Calculations on NaBaFe2O6 (space group P4/mmm, No. 123) with DFT-r2SCAN yield a maximum atomic magnetic moment μ_max of 2.91 μ_B, a μ0M of 0.81 T, an abs((N_↑ − N_↓)/(N_↑ + N_↓)) at EF of 46 % and an energy of the lowest non-ferromagnetic order relative to the ferromagnetic state of 63 meV per magnetic atom.
With r2SCAN+U, we obtain for AgMnF5 (space group C2/c, No. 15) a maximum atomic magnetic moment μ_max of 2.92 μ_B, a μ0M of 0.36 T, an abs((N_↑ − N_↓)/(N_↑ + N_↓)) at EF of 100 % and an energy of the lowest non-ferromagnetic order relative to the ferromagnetic state of 29 meV per magnetic atom.
With HSE06+D3, we obtain for SrClF (space group R-3m) a volume of 22.9 Å³ per atom. Experiment gives SrClF (P4/nmm) a volume of 19.74 Å³/atom (diffraction).
With r2SCAN+U+rVV10, we obtain for Rb2TiVBr6 (space group P-3m1, No. 164) a D_calc of 4.08 g/cm³.
Calculations on potassium triborate (space group P1, No. 1) (non-spin-polarized) with r2SCAN+rVV10 yield a volume of 10.6 Å³ per atom.
With DFT-PBE, we obtain for KBaMoF6 (space group Cmcm, No. 63) a maximum atomic magnetic moment μ_max of 1.60 μ_B, a μ0M of 0.00 T and an energy of the lowest non-ferromagnetic order relative to the ferromagnetic state of -122 meV per magnetic atom.
Calculations on Zn4MnN4F (space group I-4, No. 82) with r2SCAN+rVV10 yield a computed energy gap of 0.84 eV.
Calculations on MoTeSe (space group P-6m2, No. 187) with DFT-HSE06 yield a computed energy gap of 0.79 eV.